Computed values

When SrCa$_3$Ag$_6$Al$_2$ [R3m, rhombohedral] is calculated with DFT (r2SCAN), the lowest optical phonon frequency at Γ (imaginary shown as negative) is 58.06 cm⁻¹.
We ran DFT (PBEsol) on YAgSi [P$\bar{6}$m2, hexagonal] and found that its lowest optical phonon frequency at Γ (imaginary shown as negative) is 117.2 cm⁻¹.
We ran hybrid DFT (HSE06) on AgGa3As2Se2 [P-4m2] and found that its formation energy is -0.50 eV atom⁻¹.
We ran r2SCAN50 on LiYRhBi [F$\bar{4}$3m, cubic] and found that its calculated lowest direct bandgap is 2.131 eV.
We ran DFT (r2SCAN) on NiTa2S6 [P42/mnm] and found that its formation energy is -0.84 eV atom⁻¹.
When La2SeF2Cl2 [R-3m] (+1.2% uniaxial strain along [1-100]) is calculated with rVV10 (remark: without LO-TO splitting), the maximum zone-center phonon frequency (no LO-TO splitting) is 311 cm⁻¹.
We ran LAK on Rb$_3$ScBr$_6$ [R$\bar{3}$, rhombohedral] (remark: doubtful) and found that its direction-averaged hole mass m$_h$ (harmonic mean) is 4.476 m_e.
We ran DFT (r2SCAN) on Rb$_4$BeP$_2$ [R$\bar{3}$m, rhombohedral] (remark: without LO-TO splitting) and found that its maximum zone-center phonon frequency (no LO-TO splitting) is 864 cm⁻¹.
We ran DFT (r2SCAN) on CaB2SiO6 [R-3] and found that its lattice parameter a is 4.616 Å, its c lattice constant is 15.31 Å, its theoretical density is 3.275 g/cm^3, its avg. NN distance r$_{NN}$ is 1.516 Å, its min. Si–1NN distance is 1.787 Å and its maximum distance from Si to its first-shell neighbors is 1.787 Å.
We ran DFT (PBEsol) on LaPtTe [P-6m2] and found that its Θ$_D$ (elastic) is 236.3 K.
Experimentally, Cu3Ge (Pmmn) has a = 4.2 Å (on the paper's own axes). When ε1-Cu$_3$Ge is calculated with DFT (r2SCAN), the lattice parameter a is 4.177 Å, the unit cell dimension b is 5.243 Å, the c lattice constant is 4.522 Å, the theoretical density is 8.830 g/cm^3, the avg. NN distance r$_{NN}$ is 2.569 Å and the min. Cu–1NN distance is 2.561 Å.
We ran DFT (r2SCAN) on SnS$_2$ [Fd$\bar{3}$m, cubic] and found that its volume per atom is 23.7 Å³ per atom.
When Mg$_2$Zn$_3$SSe$_4$ [R3m, rhombohedral] is calculated with r2SCAN+D3(BJ) (remark: doubtful: it includes the strain energy of another functional's geometry), the formation energy is -1.09 eV atom⁻¹.
We ran HISS on MgZn3Se3Te [Pmm2] (remark: without LO-TO splitting) and found that its maximum zone-center phonon frequency (no LO-TO splitting) is 324 cm⁻¹.
We ran optB88-vdW on Rb$_2$AuAgS$_2$ [C2/m, monoclinic] and found that its calculated band gap is 1.73 eV.
We ran DFT (r2SCAN) on K$_2$TeO$_3$ [P321, trigonal] (remark: without LO-TO splitting) and found that its maximum zone-center phonon frequency (no LO-TO splitting) is 771 cm⁻¹.
We ran r2SCAN+D3(BJ) on Sb2Ga2Al3As7 [R3m] and found that its electronic density of states near the Fermi level (within about 0.4 eV) is 0.304 states/eV per atom.
When BaMgHg$_2$Al$_2$ [P$\bar{3}$m1, trigonal] (lattice fixed to that of BaMgAu$_2$Al$_2$) is calculated with DFT (r2SCAN), the electronic density of states near the Fermi level (within about 0.2 eV) is 0.404 states/eV per atom.
We ran DFT (r2SCAN) on As$_4$SiS$_8$ [F$\bar{4}$3m, cubic] (under 1 GPa) (remark: without LO-TO splitting) and found that its maximum zone-center phonon frequency (no LO-TO splitting) is 479 cm⁻¹.
When Al4NAs2Sb [I-4] is calculated with HSEsol+SOC, the calculated lowest direct bandgap is 0.646 eV and the direction-averaged hole mass m$_h$ (harmonic mean) is 0.344 m_e.
Measurements on Fe3Se4 (C2/m) at ambient pressure find a saturation moment per atom of 0.1286 μB (powder, experimental value quoted from Lambert-Andron 1969). When Fe$_3$Se$_4$ [Fd$\bar{3}$m, cubic] (under 5 GPa) is calculated with DFT (LDA) (remark: doubtful), the magnetization M is 0.15 μ_B/atom.
We ran DFT (PBEsol) on ZrO$_2$ [P4$_2$/nmc, tetragonal] (biaxially strained by -2% in the (100) plane) and found that its elastic strain energy is 9.225 meV/atom and its mean in-plane stress σ$_∥$ (positive = tensile) is -6.580 GPa.
We ran r2SCAN+D4 on SrMg$_2$O$_3$ [Immm, orthorhombic] and found that its lowest optical phonon frequency at Γ (imaginary shown as negative) is 115.3 cm⁻¹, its mean high-frequency relative permittivity is 3.273 and its direction-averaged n(0) is 1.809.
We ran PET-OMAD-S (machine-learned potential) on Co4Si3Ge5 [P-43m] and found that its volume per atom is 13.7 Å³ per atom.